SnF₃ (space group R-3, no. 148) by r²SCAN+rVV10 => V/N 15.8 Å^3/atom
MgInAlTe₄ (space group I-4, no. 82) by r²SCAN+rVV10 => V/N 33.5 Å^3/atom
Ni₅O₈ (space group P6₃mc, no. 186) by r²SCAN+U => V/N 10.6 Å^3/atom
Sc₂SiBSe (space group P-6m2, no. 187) by r²SCAN => V/N 15.9 Å^3/atom
CuCoTe₂ (space group P-3m1, no. 164) by r²SCAN => V/N 19.4 Å^3/atom
Ba6Mn5O15 (space group R32) by r²SCAN+U => V/N 14.5 Å^3/atom
PbYBiZrO₆ (space group P1, no. 1) by r²SCAN+rVV10 => V/N 15.2 Å^3/atom
BAs₃O₆ (space group P2₁, no. 4) by r²SCAN => V/N 15.7 Å^3/atom
LiTiAu₆ (space group Fm-3m, no. 225) by r²SCAN => V/N 17.0 Å^3/atom
Sc₃HfN₄ (space group P6₃/mmc, no. 194) by r²SCAN => V/N 11.4 Å^3/atom
Hf₂V₂O₉ (space group C2/m, no. 12) by r²SCAN+U => V/N 14.4 Å^3/atom
MgZnGe2As4 (space group P2221) by r²SCAN => V/N 23.6 Å^3/atom
Pt₂AuO₆ (space group Pnnm, no. 58) by r²SCAN => V/N 11.1 Å^3/atom
PbDyBi₃Si₃O₁₃ (space group P6₃, no. 173) by r²SCAN => V/N 13.8 Å^3/atom
Mg2PN3 (space group Cmc21) by r²SCAN => V/N 10.8 Å^3/atom; vs observed: volume = 10.87 Å³/atom (diffraction)
Sc₅Tl₂O₂ (space group P4/mmm, no. 123) by r²SCAN => V/N 18.6 Å^3/atom
Ge₁₃Si₄ (space group Fd-3m, no. 227) by HSE06 => V/N 25.5 Å^3/atom
Cu₆Al₂Si (space group Immm, no. 71) by r²SCAN => V/N 12.1 Å^3/atom
MgHfNi4 (space group F-43m) by r²SCAN => V/N 13.0 Å^3/atom
Mn₃CrO₄ (space group Cmmm, no. 65) by r²SCAN+U => V/N 11.0 Å^3/atom
Rh3Se4 (space group C2/m) by optB86b-vdW => V/N 18.4 Å^3/atom
ThCuSi (space group P6₃/mmc, no. 194) by r²SCAN => V/N 20.2 Å^3/atom
RbTaTeO₆ (space group Imma, no. 74) by r²SCAN => V/N 15.1 Å^3/atom
ScNbO₄ (scandium niobate) (space group I4₁md, no. 109) by r²SCAN => V/N 11.9 Å^3/atom